- Ag7Cu3 [P4mm]: r²SCAN volume 15.5 A^3/atom
- L12 Pd$_3$Ag: PBEsol volume 15.0 A^3/atom
- AgCuZn2 [I-4m2]: PET-MAD-S 1.6 (machine-learned potential) volume 14.0 A^3/atom
- monoclinic ordered Hf$_{0.5}$Zr$_{1.5}$Ni$_3$ [Cm, monoclinic]: PET-OMat-S (machine-learned potential) volume 15.3 A^3/atom
- TiRhPtAu [I-4m2]: r²SCAN volume 15.3 A^3/atom
- monoclinic ZrSnSe$_4$ [P2/c, monoclinic]: HSE06+D3 volume 26.8 A^3/atom
- Pd2AuSn4 [C2/m]: PET-MAD-S 1.6 (machine-learned potential) volume 22.1 A^3/atom
- monoclinic HfVO$_4$ [P2$_1$/c, monoclinic]: PBEsol volume 10.3 A^3/atom
- tetragonal Pd$_5$SnSe$_2$ [I4/mmm, tetragonal]: rev-vdW-DF2 volume 18.2 A^3/atom
- tetragonal YGeS [I4/mmm, tetragonal]: r²SCAN volume 21.0 A^3/atom
- rhombohedral silver gallium telluride (AgGaTe$_2$) [R3m, rhombohedral]: r²SCAN volume 31.3 A^3/atom [experiment: AgGaTe2 (I-42d): volume = 29.51 Å³/atom (diffraction)]
- orthorhombic Ba$_2$Cu$_3$O$_5$ [Cmmm, orthorhombic]: PBEsol volume 14.7 A^3/atom
- orthorhombic Nb$_3$Ag$_2$ [Fmmm, orthorhombic]: r²SCAN volume 17.7 A^3/atom
- orthorhombic Rh$_2$Ir$_5$Pt [C222, orthorhombic]: r²SCAN volume 14.2 A^3/atom
- cubic BaSrCaRuO$_6$ [F$\bar{4}$3m, cubic]: PBEsol (remark: not the ground state) volume 13.9 A^3/atom
- monoclinic Na$_2$GaF$_5$ [C2/m, monoclinic]: SevenNet-0+D3(BJ) (machine-learned potential) volume 13.3 A^3/atom
- monoclinic ordered Sn$_{1.5}$Si$_{1.5}$N$_4$ [Pm, monoclinic]: MACE-MPA-0 (machine-learned potential) volume 13.6 A^3/atom
- Hf8Sb3As [Amm2]: PET-MAD-S 1.6 (machine-learned potential) volume 21.1 A^3/atom
- monoclinic As$_4$Se$_3$SBr$_4$ [Cm, monoclinic]: HSE06+D3 volume 27.6 A^3/atom
- TaVO5 [P-1]: r²SCAN volume 11.1 A^3/atom [experiment: TaVO5 (Pnma): volume = 16.19 Å³/atom (diffraction)]
- monoclinic Sb$_2$Te$_5$ [C2/m, monoclinic]: SevenNet-l3i5+D3(BJ) (machine-learned potential) volume 33.1 A^3/atom
- hexagonal ditantalum nitride [P$\bar{3}$1m, trigonal]: PBEsol volume 13.1 A^3/atom
- triclinic Y$_2$Pt$_2$Ga$_2$Sn [P1, triclinic]: PBEsol volume 19.6 A^3/atom
- cubic V$_6$GaRh [Pm$\bar{3}$, cubic]: r²SCAN volume 13.4 A^3/atom